Calculated properties

formula  symmetry  case  method  remark  result  observed
YZrF6  #225  uniaxially strained by +0.5% along [110]  r2SCAN  -  mean atomic volume 20 Å3/atom  -
La2Ag3AuSi4  C222  at 3 GPa  r2SCAN  -  unit-cell parameter a 6.062 angstrom; lattice parameter b 10.47 angstrom; c lattice constant 6.039 angstrom; ρ 7.893 g cm⁻³; average nearest-neighbor distance ⟨d_NN⟩ 2.609 angstrom; shortest Au nearest-neighbour distance 2.574 angstrom  -
Ti2Ni2GeSi  R3m  -  PET-OMat-S (machine-learned potential)  -  mean atomic volume 15 Å3/atom  -
Cd3Zn2Se2Te3  #160  -  BEEF-vdW  -  mean atomic volume 32 Å3/atom  -
PtCuGa4  #123  -  PBEsol  -  elastic tensor component C33 142.2 GPa; elastic tensor component C44 29.72 GPa; direction-averaged ω_p 7.433 eV; intraband plasma frequency ω_p (E ∥ ab) 7.597 eV; Drude plasma frequency for light polarized along c 7.094 eV; directionally averaged resistivity–mean free path product 9.522 10⁻¹⁶ Ω m²  -
NiCuIn  #38  -  PBEsol  -  lowest optical phonon frequency at Γ (imaginary shown as negative) 41.53 cm-1  -
MgZnGe2O6  C2/c  -  HISS+SOC  doubtful: it includes the strain energy of another functional's geometry  mixing enthalpy with respect to C2/c MgGeO3 and C2/c ZnGeO3 -3.679 meV atom⁻¹  -
ZrNb2Al  #123  -  optB88-vdW  doubtful  avg. Fermi velocity v_F 3.343 10⁵ m/s  -
Zn3Ge3P3Sb2As  Cm  -  HSE06  -  theoretical E_g 0.5 eV  -
wurtzite indium antimonide  #186  +3.6% [1-100]/[0001] shear strain  PET-OMat-S (machine-learned potential)  -  lowest optical phonon frequency at Γ (imaginary shown as negative) 30.56 cm-1  -
L10 NiFe  P4/mmm  +0.5% biaxial strain in the (110) plane  r2SCAN  -  magnetic moment per atom 1.8 Bohr magnetons per atom  unstrained NiFe (alloy, Fm-3m): saturation moment per atom = 1.64 μB (magnetic induction)
VGeO4  I-4  -3% uniaxial strain along [001], other dimensions held  PBEsol  -  lowest optical phonon frequency at Γ (imaginary shown as negative) 123.1 cm-1  -
CoPtMn  #44  -  PET-OMat-S (machine-learned potential)  -  ΔH_f -0.1 eV per atom  -
LaAg2HgSi  #107  -  HSE06  without LO-TO splitting  highest-frequency Γ mode without LO–TO splitting 276 cm-1  -
VRuO4  #65  at the lattice parameters of TaRuO4  PBEsol+SOC  -  theoretical E_g 0.0 eV  -
L21 HfPd2In  -  -  PBEsol  -  elastic tensor component C44 75.26 GPa; Voigt-Reuss-Hill Poisson ratio ν_VRH 0.387  -
Rh3Pd3Zn3InGa2  Cmm2  at 2 GPa  rMS-RPBEl  -  electronic DOS in a window of about ±0.4 eV centered on the Fermi energy 0.333 states/eV per atom  -
RbLi2BN2  #139  -  PBEsol  -  harmonic average of the effective mass of holes over crystal directions 1.282 mₑ; Voigt–Reuss–Hill shear modulus 30.48 GPa; polycrystalline Young's modulus (Hill) 77.62 GPa; elastic tensor component C11 85.74 GPa; elastic tensor component C12 59.17 GPa  -
Zr3O  #167  at the lattice parameters of Zr3N  r2SCAN  doubtful  ρ(300 K) 59 micro-ohm cm  -
2H-YCuO2  P63/mmc  -  GW (G₀W₀@r2SCAN)  -  theoretical E_g 3.6 eV  YCuO2 (phase not stated): optical gap = 3.5 eV
Sc2AlN3  P-3m1  -  r2SCAN  -  unit-cell parameter a 3.091 angstrom; c lattice constant 7.532 angstrom; ρ 4.233 g cm⁻³; average nearest-neighbor distance ⟨d_NN⟩ 2.165 angstrom  -
TaIr2Cu  P4/mmm  -  LDA  -  mean atomic volume 14 Å3/atom  -
Al6WO12  #148  under 4 GPa  PBEsol  -  static dielectric constant ε_0 20  -
RbCuAg2TeSe  #8  -  r2SCAN  -  theoretical E_g 1.6 eV  -